alpha-TiNBr: theory against experiment

Volume: calculated: r2SCAN+D3(BJ) 18.18 Å³/atom; PET-OMat-S+D3(BJ) (machine-learned potential) 18.05 Å³/atom; vdW-DF3-opt2 18.15 Å³/atom; optB86b-vdW 18.31 Å³/atom; PET-OMAD-S+D3(BJ) (machine-learned potential) 17.02 Å³/atom; r2SCAN+rVV10 18.23 Å³/atom; DFT-r2SCAN 19.02 Å³/atom; vdW-DF-C09 17.58 Å³/atom; r2SCAN+D4 18.45 Å³/atom; DFT (LDA) 17.31 Å³/atom; MACE-MPA-0+D3(BJ) (machine-learned potential) 18.03 Å³/atom; r2SCAN+D3 18.19 Å³/atom; PBE+D3(BJ) 18.07 Å³/atom; rev-vdW-DF2 18.34 Å³/atom | measured: 18.26 Å³/atom (diffraction)